Calculations on Na2O8IBr (I-4m2) with r2SCAN meta-GGA yield an average volume per atom of 15.5 Å³ per atom.

Calculations on Ti2Se3 (P21/m) with MACE-MPA-0 (machine-learned potential) yield an average volume per atom of 20.8 Å³ per atom.

With MACE-MPA-0+D3(BJ) (machine-learned potential), we obtain for ordered GaSe0.75S0.25 (P6_3mc) (+2.4% axial strain in the [1-100] direction) an average volume per atom of 24.4 Å³ per atom.

Calculations on FeMn4 (I4/m) with DFT (PBEsol) (remark: doubtful: it relaxed to a cell whose proportions differ from the given one's by over 8%) yield an average volume per atom of 10.6 Å³ per atom.

With HSE06+D3, we obtain for C7H9NO2S (P1) (at 1 gigapascals) an average volume per atom of 9.0 Å³ per atom. Experimentally, C7H9NO2S (P1) at ambient pressure has a volume of 10.14 Å³/atom (295 K, diffraction).

Calculations on Fe2CuSe4 (C2/m) with MACE-MPA-0 (machine-learned potential) yield an average volume per atom of 17.5 Å³ per atom.

With HSE12s, we obtain for Ta2Ca3O3Te4 (P6_3) an average volume per atom of 23.2 Å³ per atom.

Calculations on Al2InScO6 (P-3m1) with SevenNet-l3i5+D3(BJ) (machine-learned potential) yield an average volume per atom of 10.7 Å³ per atom.

With r2SCAN meta-GGA, we obtain for ZnCuS2 (P3m1) an average volume per atom of 18.4 Å³ per atom.

Calculations on B4P3Bi (Amm2) with SevenNet-l3i5 (machine-learned potential) yield an average volume per atom of 13.7 Å³ per atom.

With DFT (PBEsol), we obtain for BiAu2In (Amm2) an average volume per atom of 23.5 Å³ per atom.

Calculations on TiCo4Ge6 (I-42m) with PET-OMat-S (machine-learned potential) yield an average volume per atom of 14.8 Å³ per atom.

Calculations on Pt7FeSi2 (I4/mmm) with DFT (PBEsol) yield an average volume per atom of 14.9 Å³ per atom.

Calculations on InLu3C (Pm-3m) with r2SCAN meta-GGA yield an average volume per atom of 21.7 Å³ per atom.

Calculations on NiAg9Ta2 (I4/mmm) (I4/mmm ordering, 56% unlike pairs) with EAM (force field) yield an average volume per atom of 17.2 Å³ per atom.

Calculations on IrAl8 (I4/mmm) (at 5 GPa) with r2SCAN meta-GGA yield an average volume per atom of 14.6 Å³ per atom.

With DFT (PBEsol), we obtain for CuAu3Co (C2/c) (remark: not the ground state) an average volume per atom of 14.7 Å³ per atom.

With r2SCAN meta-GGA, we obtain for Zn7CdS7Se (P3m1) an average volume per atom of 20.6 Å³ per atom.

Calculations on BiCd2AcO6 (R3) (R3 ordering, 40% unlike pairs) with DFT (PBEsol) yield an average volume per atom of 14.8 Å³ per atom.

Calculations on GaIn2Mg3Ca3 (P-62m) with r2SCAN meta-GGA yield an average volume per atom of 26.3 Å³ per atom.

Calculations on Cd3Hg2ZnTe6 (P3m1) with DFT (PBEsol) yield an average volume per atom of 33.1 Å³ per atom.

Calculations on InHf2Te4 (P2/m) (+1% axial strain in the [010] direction) with SevenNet-l3i5 (machine-learned potential) yield an average volume per atom of 34.9 Å³ per atom.

With DFT (PBEsol), we obtain for Ti10TaNb (C2/m) (+3.6% biaxial strain in the (001) plane) an average volume per atom of 17.0 Å³ per atom.

With r2SCAN meta-GGA, we obtain for RuSr2BaSb2O6 (P3m1) (ε_biax = +2% in the (0001) plane) an average volume per atom of 16.4 Å³ per atom.